{"formula": "Heusler MnCo2Si", "xc": "DFT (LDA)", "average DOS within approximately ±0.4 eV of the Fermi level [states/eV per atom]": 0.526, "spin polarization near E_F [%]": 21.68, "largest atomic spin magnetic moment [Bohr magnetons]": 2.841, "measured": "ordered moment = 3.6 μB (L21, for Mn)"}
{"formula": "CoF2", "sg": "P4_2/mnm, tetragonal", "case": "(1 0 0)-oriented surface, t_film = 4.6 Å", "xc": "DFT (PBEsol)", "surface energy [J m-2]": 0.66}
{"formula": "TaNb5As3P3", "sg": "Cm", "case": "Si substituting for As (next to 4 Nb and 2 Ta), 16.7% Si", "xc": "DFT (PBE)", "average DOS within approximately ±0.4 eV of the Fermi level [states/eV per atom]": 0.303}
{"formula": "Ga2Al2GeO8", "sg": "Cm, monoclinic", "case": "neutral vacancy on the O sublattice (site 4 of 8), calculated in a cell of 26 atoms", "xc": "DFT (PBEsol)", "mean outward displacement of first-shell atoms from the defect site [Å]": -0.069, "max. displacement of host atoms [Å]": 0.436}
{"formula": "MoSSe", "sg": "P-6m2", "case": "neutral Se vacancy, 24-atom cell, from the pure elements", "xc": "optB88-vdW", "E_form [eV]": 2.77}
{"formula": "α-ThSi2-type LaSi2", "case": "Sr replacing La, 1 out of 10", "xc": "DFT (r2SCAN)", "lattice constant a [Å]": 4.390, "unit-cell parameter c [Å]": 13.66, "average distance from the dopant site to its 12 nearest neighbors [Å]": 3.271, "relative change in mean atomic volume [%]": 0.427}
{"formula": "Mg2STe", "sg": "P3m1, trigonal", "case": "Br replacing Te, 25% Br-doped", "xc": "DFT (LDA)", "lattice constant a [Å]": 4.169, "unit-cell parameter c [Å]": 6.979, "average distance from the dopant site to its 4 nearest neighbors [Å]": 2.715, "relative change in mean atomic volume [%]": -1.952}
{"formula": "ZrSiC2", "sg": "P3m1, trigonal", "case": "(11-20)-oriented surface, t_film = 5.0 Å", "xc": "DFT (LDA)", "remark": "doubtful: it includes the strain energy of another functional's geometry", "surface energy [J m-2]": 1.98}
{"formula": "Li2Si", "sg": "R-3m, rhombohedral", "case": "Cd replacing Li (11-fold site), 1 out of 16", "xc": "PW91", "remark": "doubtful: it includes the strain energy of another functional's geometry", "ΔE_sub [eV]": 0.36}
{"formula": "Si3Ge3N8", "sg": "C2", "xc": "DFT (r2SCAN)", "isotropic shear modulus μ (Hill approximation) [GPa]": 136.1, "Young's modulus E in the Hill approximation [GPa]": 343.9, "Γ-point frequency of the computational cell's topmost phonon branch [1/cm]": 932.0, "ΔH_mix relative to Ge3N4 (I-43d) and Si3N4 (I-43d) [meV per atom]": 1.610, "ν_H": 0.263, "empirically estimated Vickers hardness [GPa]": 20.55}
{"formula": "PbSn4Te5", "sg": "I4/mmm, tetragonal", "case": "(1 1 0)-oriented surface, t_film = 6.4 Å", "xc": "PET-MAD-S 1.6 (machine-learned potential)", "surface energy [J m-2]": 0.15}
{"formula": "wurtzite InN", "sg": "P6_3mc, hexagonal", "case": "Si replacing N, 25% Si-doped", "xc": "LDA (VWN)", "calculated energy gap between occupied and unoccupied states [eV]": 0.000}
{"formula": "Pd2Pt4Ge3", "sg": "Amm2, orthorhombic", "case": "(0 1 0)-oriented surface, t_film = 17.4 Å", "xc": "DFT (LDA)", "electron work function [eV]": 5.32}
{"formula": "Si2SnGe", "sg": "P4/mmm", "xc": "DFT (PBE)", "atomic volume [Å³/atom]": 20.5}
{"formula": "Al4P2AsSb", "sg": "Cm, monoclinic", "case": "(0 1 0)-oriented surface, t_film = 4.1 Å", "xc": "PBE+D3(BJ)", "electron affinity (EA) [eV]": 3.49}
{"formula": "Pb5SnSe6", "sg": "C2/m, monoclinic", "xc": "PET-OMAD-S (machine-learned potential)", "atomic volume [Å³/atom]": 28.1}
{"formula": "SrEuTi2O6", "sg": "Fm-3m, cubic", "xc": "SevenNet-l3i5 (machine-learned potential)", "remark": "doubtful: the cell and its end members may not have kept one structure", "ΔH_mix relative to SrTiO3 (Pm-3m) and EuTiO3 (Pm-3m) [meV per atom]": -2.847}
{"formula": "Ta3CN2", "sg": "Imm2", "case": "(010) surface, 13.5 Å film", "xc": "DFT (PBEsol)", "average DOS within approximately ±0.2 eV of the Fermi level [states/eV per atom]": 0.369}
{"formula": "RuO2", "sg": "P42/mnm", "case": "N substituting for O, 1 in 16", "xc": "r²SCAN+rVV10", "remark": "doubtful: the average over energy may be far from the value at the Fermi level itself, and can even change the other way", "average DOS within approximately ±0.4 eV of the Fermi level [states/eV per atom]": 0.577}
{"formula": "Ga2GeSiO7", "sg": "Cm, monoclinic", "case": "(0 1 0)-oriented surface, t_film = 4.1 Å", "xc": "DFT (PBE)", "average nearest-neighbor distance [Å]": 1.785, "separation of the film's two opposite outermost atomic planes [Å]": 3.005, "shortest interatomic distance d_min [Å]": 1.696}
{"formula": "orthorhombic perovskite ScAlO3", "case": "Y replacing Sc, 1 out of 8", "xc": "TPSS", "remark": "doubtful: it includes the strain energy of another functional's geometry", "ΔE_sub [eV]": -0.09}
{"formula": "3R-MoS2", "sg": "R3m", "case": "sheet, 4 layers", "xc": "hybrid DFT (HSE06)", "remark": "doubtful", "electron affinity (EA) [eV]": 4.25, "measured": "MoS2 (P63/mmc): electron affinity = 4 eV"}
{"formula": "Pb3CSe", "sg": "P3m1, trigonal", "case": "two-dimensional structure, 2-layer slab", "xc": "rVV10", "remark": "doubtful", "electron work function [eV]": 3.80}
{"formula": "Mn2SiGe", "sg": "P21", "xc": "PET-OMat-S (machine-learned potential)", "atomic volume [Å³/atom]": 12.6}
{"formula": "PbSi5Ge6", "sg": "P3m1, trigonal", "case": "Bi replacing Ge (site 2 of 6), 1 out of 18", "xc": "DFT (LDA)", "average DOS within approximately ±0.4 eV of the Fermi level [states/eV per atom]": 0.201}
{"formula": "AuAg3", "sg": "P63/mmc", "case": "Ni substituting for Au, 1 in 6", "xc": "DFT (PBE)", "remark": "doubtful", "average DOS within approximately ±0.4 eV of the Fermi level [states/eV per atom]": 0.298}
{"formula": "TaSTe", "sg": "I-4m2", "case": "neutral S vacancy, 24-atom cell, from the pure elements", "xc": "DFT (PBE)", "E_form [eV]": 3.49}
{"formula": "Ta2AsPO10", "sg": "C2, monoclinic", "xc": "TPSS", "calculated band gap E_g [eV]": 3.81}
{"formula": "WC-type NbN", "case": "(11-20)-oriented surface, t_film = 8.8 Å", "xc": "DFT (PBE)", "electron work function [eV]": 3.64, "measured": "NbN (phase not stated): work function = 3.92 eV"}
{"formula": "GaAlO3", "sg": "Cm, monoclinic", "case": "N replacing O (next to 3 Ga), 8.33% N-doped", "xc": "DFT (PBE)", "calculated largest energy gap near the Fermi level [eV]": 1.855, "measured": "GaAlO3 (alloy, R-3c): band gap = 6.45 eV (film, XPS energy-loss onset)"}
{"formula": "dhcp Cu", "case": "(0001)-oriented surface, t_film = 14.7 Å", "xc": "DFT (PBE)", "surface energy [J m-2]": 1.28, "measured": "Cu (Fm-3m): mean surface energy = 1.7 J/m² (approximate, solid-vapour)"}
{"formula": "LuF3", "sg": "P-3m1, trigonal", "case": "Zr replacing Lu, doped at 1 in 9, biaxially strained by +1.2% in the (0001) plane", "xc": "DFT (PBE)", "total magnetic moment per cell [Bohr magnetons]": 1, "largest atomic spin magnetic moment [Bohr magnetons]": 0.766}